{"compound": "barium lead titanium oxide (BaPbTi2O6)", "space_group": "Pmm2", "method": "hybrid DFT (HSE06)", "volume [Å³ per atom]": 13}
{"compound": "Ti-Fe-Co-Ga compound TiFeCoGa", "space_group": "F-43m", "method": "MACE-MPA-0 (machine-learned potential)", "volume [Å³ per atom]": 12}
{"compound": "Cu2SiSe3", "space_group": "Cc", "system": "-2.4% biaxial strain in the (010) plane", "method": "DFT (r2SCAN)", "volume [Å³ per atom]": 20}
{"compound": "In5SnSb2AsTe", "space_group": "P1", "method": "MACE-MPA-0 (machine-learned potential)", "volume [Å³ per atom]": 35}
{"compound": "potassium sodium thallium chloride (KNaTl2Cl8)", "space_group": "I-4", "system": "[100] axis strained uniaxially by -3%", "method": "DFT-PBEsol", "volume [Å³ per atom]": 28}
{"compound": "ZrPtSi", "space_group": "Pnma", "system": "+1% uniaxial strain along [001]", "experiment": "unstrained ZrPtSi (Pnma): volume = 16.17 Å³/atom (295 K, diffraction)", "method": "r2SCAN+SOC", "volume [Å³ per atom]": 16}
{"compound": "Ba-Hg compound BaHg2", "space_group": "Imma", "method": "r2SCAN+SOC", "volume [Å³ per atom]": 31}
{"compound": "Cu3VS3Te", "space_group": "R3m", "method": "SevenNet-l3i5 (machine-learned potential)", "volume [Å³ per atom]": 21}